First-principles data

As measured, Si (Cmcm) has a band gap of 1.29 eV (powder, optical absorption edge). Calculations on open-framework Si (Si24) with HSE06 hybrid DFT yield a calculated band-gap energy of 1.0 eV. Calculations on the (010) face of monoclinic As1 Sc3 Te3 [P2₁/m] (3.9-Å-thick slab) with GGA-PBEsol yield a VBM depth below vacuum of 5.2 eV. Calculations on a Se_{Sb} center (site 1 of 3) in monoclinic Al8 As3 P2 Sb3 [Cm] (substituted fraction x = 1/12) with r2SCAN meta-GGA (remark: doubtful) yield a substitution energy E_sub of -0.4 eV. Calculations on MgZn3O4 [Cmcm] with r2SCAN meta-GGA yield a unit-cell parameter a of 7.796 Å, a unit cell dimension b of 7.785 Å and a unit-cell parameter c of 6.505 Å.